{"compound": "Ru4VZr5", "space_group": "P4/mmm, No. 123", "method": "DFT-r2SCAN", "remark": "not the ground state; doubtful", "volume [Å³ per atom]": 17.5}
{"compound": "AlS", "space_group": "Pnnm, No. 58", "method": "DFT-PBEsol", "volume [Å³ per atom]": 22.6}
{"compound": "Sc2SbSe", "space_group": "C2/m, No. 12", "method": "PET-MAD-S 1.6 (machine-learned potential)", "volume [Å³ per atom]": 22.9}
{"compound": "CoGe2", "space_group": "C2/m, No. 12", "method": "PET-OMat-S (machine-learned potential)", "volume [Å³ per atom]": 14.8}
{"compound": "ZrHfO", "space_group": "P3m1, No. 156", "method": "DFT-PBEsol", "volume [Å³ per atom]": 15.4}
{"compound": "SnPdRh2", "space_group": "I4/mmm, No. 139", "method": "DFT-r2SCAN", "volume [Å³ per atom]": 15.5}
{"compound": "InAlRu2LaB", "space_group": "P4mm, No. 99", "method": "PET-MAD-S 1.6 (machine-learned potential)", "volume [Å³ per atom]": 17.5}
{"compound": "VNbHf2N4", "space_group": "Cm, No. 8", "method": "DFT-PBEsol", "volume [Å³ per atom]": 10.6}
{"compound": "MoK2O2S2", "space_group": "C2/c, No. 15", "method": "DFT-HSE06", "volume [Å³ per atom]": 24.5}
{"compound": "beta-Ni2P2O7", "method": "MACE-MPA-0 (machine-learned potential)", "remark": "not the ground state", "volume [Å³ per atom]": 10.8, "observed": "Ni2P2O7 (P21/c): volume 10.42 Å³/atom (diffraction)"}
{"compound": "Er2Mg", "space_group": "I4/mmm, No. 139", "method": "DFT-PBEsol", "volume [Å³ per atom]": 29.0}
{"compound": "Zr4Mg3", "space_group": "I4/mmm, No. 139", "method": "PET-MAD-S 1.6 (machine-learned potential)", "remark": "doubtful: this method may have relaxed the cell to another structure than the given one", "volume [Å³ per atom]": 23.2}
{"compound": "Sr2Pd3ZnAl4", "space_group": "P-4m2", "method": "PET-OMat-S (machine-learned potential)", "volume [Å³ per atom]": 20.7}
{"compound": "fcc Pt", "method": "DFT-r2SCAN", "volume [Å³ per atom]": 15.3, "observed": "volume 15.08 Å³/atom (diffraction)"}
{"compound": "AgMg2F5", "space_group": "Cmcm, No. 63", "method": "DFT-HSE06", "volume [Å³ per atom]": 12.7}
{"compound": "YH2Cl", "space_group": "P6/mmm, No. 191", "method": "DFT-PBEsol", "volume [Å³ per atom]": 16.3}
{"compound": "CdHg5O6", "space_group": "P-1", "method": "rev-vdW-DF2", "volume [Å³ per atom]": 16.0}
{"compound": "ordered LaCsSe0.5S0.5Te", "space_group": "Pm, No. 6", "method": "DFT-r2SCAN", "volume [Å³ per atom]": 39.0}
{"compound": "Co3Cu2Al8", "space_group": "Cmmm", "method": "r2SCAN+rVV10", "volume [Å³ per atom]": 14.0}
{"compound": "GaCsBr4", "space_group": "Pnma, No. 62", "method": "PET-OMAD-S (machine-learned potential)", "volume [Å³ per atom]": 37.6}
{"compound": "SrMg2Ag4", "space_group": "I4/mmm", "method": "DFT-PBEsol", "volume [Å³ per atom]": 20.6}
{"compound": "CuAl4", "space_group": "I4/mmm", "method": "DFT (LDA)", "volume [Å³ per atom]": 14.4}
{"compound": "NiIrO4", "space_group": "P2/c, No. 13", "method": "DFT-PBEsol", "remark": "doubtful", "volume [Å³ per atom]": 9.6}
{"compound": "ordered CaS0.8Se0.2", "space_group": "C2/m, No. 12", "method": "PET-OMat-S (machine-learned potential)", "volume [Å³ per atom]": 24.0}